Computed values

1. CaCrF6 (space group R-3): r2SCAN+U computed energy gap 1.12 eV
2. KDyS₂ (space group R3̄m, #166): HSE (remark: 4f levels left out) computed energy gap 3.14 eV
3. RbTe (space group P6̄2m, #189): HSE computed energy gap 1.24 eV
4. V2O5 (space group Cc): r²SCAN computed energy gap 1.97 eV; vs observed: V2O5 (orthorhombic, Pmmn): optical gap = 2.2 eV (single crystal, optical absorption edge)
5. AgTaO3 (space group R-3c): HSE computed energy gap 3.44 eV
6. Bi₂RhS₄Cl (space group C2/m, #12): HSE computed energy gap 1.35 eV
7. Mn₃O₅ (space group P1̄, #2): r2SCAN+U computed energy gap 1.39 eV
8. bismuth phosphate (space group I4̄2m, #121): r²SCAN computed energy gap 4.27 eV; vs observed: BiPO4 (P21/c): band gap = 3.87 eV (powder, diffuse reflectance)